In the lab, ZnO2 (Pa-3) shows a band gap of 4.6 eV (nanostructure, optical absorption). When ZnO2 (Pa-3) (+1% biaxial strain in the (110) plane, other dimensions held) is calculated with DD-r2SCANH (remark: doubtful: the k-points may have missed a band edge, or a crossing of bands), the calculated E_gap is 5.70 eV.

We ran DFT-PBEsol on Ge1 Hf2 N4 (P-3m1, No. 164) (remark: doubtful: the cell is unstable against strain in DFT) and found that its single-crystal elastic constant C11 is 216.0 GPa, its single-crystal elastic constant C12 is 130.9 GPa, its single-crystal elastic constant C13 is 109.3 GPa, its single-crystal elastic constant C33 is 354.6 GPa and its single-crystal elastic constant C44 is -25.00 GPa.

Experiment gives unstrained PbTe (Fm-3m) a volume of 33.36 Å³/atom (120 K, diffraction). We ran DFT (r2SCAN) on B1 PbTe (under uniaxial strain of +2.25% in the [110] direction) and found that its cell volume per atom is 35.2 Å^3/atom.

We ran r2SCAN+D3(BJ) on Br6 Mg1 Sn1 (R-3, No. 148) (-3% (0001) biaxial strain) and found that its lowest zone-center optical phonon frequency (negative if imaginary) is 55.75 cm^-1, its mean electronic dielectric constant ε_∞ is 4.644 and its n_avg (long-wavelength limit, mean over directions) is 2.155.

We ran PBEsol+D3 on zinc-blende MgSe (F-43m) (+2.25% biaxial strain in the (111) plane, other dimensions held) (remark: without LO-TO splitting) and found that its ω_max(Γ) is 269 cm^-1.

When Hf2 S1 Se5 V1 (P3m1, No. 156) is calculated with DFT (LDA), the net magnetic moment μ is 0.12 μB per atom.

We ran DFT-PBEsol on Cu2 Sb1 Ti1 (P4/mmm, No. 123) and found that its cell volume per atom is 15.0 Å^3/atom.

When Ba4BiAsO8 (Cmmm) (+0.75% uniaxial strain along [100]) is calculated with r2SCAN-L, the cell volume per atom is 16.8 Å^3/atom.

When Ag1 Al1 Hf1 Ni1 (P6_3mc, No. 186) is calculated with MACE-MPA-0 (machine-learned potential), the cell volume per atom is 16.5 Å^3/atom.

We ran PET-MAD-S 1.6 (machine-learned potential) on Pb1 Se3 Sn1 Tl2 (Cm, No. 8) and found that its cell volume per atom is 31.1 Å^3/atom.

When KAg3ZrSe4 (P-43m) is calculated with AM05, the lowest zone-center optical phonon frequency (negative if imaginary) is 42.02 cm^-1.

We ran r2SCAN+D3(BJ) on ordered Ge0.5Sn0.5STe (P3m1, No. 156) (remark: without LO-TO splitting) and found that its ω_max(Γ) is 329 cm^-1.

When Cu1 Sc1 Se3 Zn1 (Cm, No. 8) is calculated with DFT (LDA) (remark: doubtful), the electron band mass is 0.31 m_e.

When CdSc2O4 (P-42m) is calculated with SevenNet-l3i5 (machine-learned potential) (remark: without LO-TO splitting), the ω_max(Γ) is 638 cm^-1.

We ran BLYP on NaBiTe2 (R-3m) and found that its calculated E_gap is 0.99 eV.

We ran DFT-PBEsol on As1 Lu1 O1 Zn1 (P4/nmm, No. 129) and found that its orientationally averaged effective hole mass (harmonic average) is 0.335 m_e, its polycrystalline shear modulus in the Voigt-Reuss-Hill approximation is 39.01 GPa, its E_VRH is 101.6 GPa, its single-crystal elastic constant C11 is 199.8 GPa and its single-crystal elastic constant C12 is 41.41 GPa.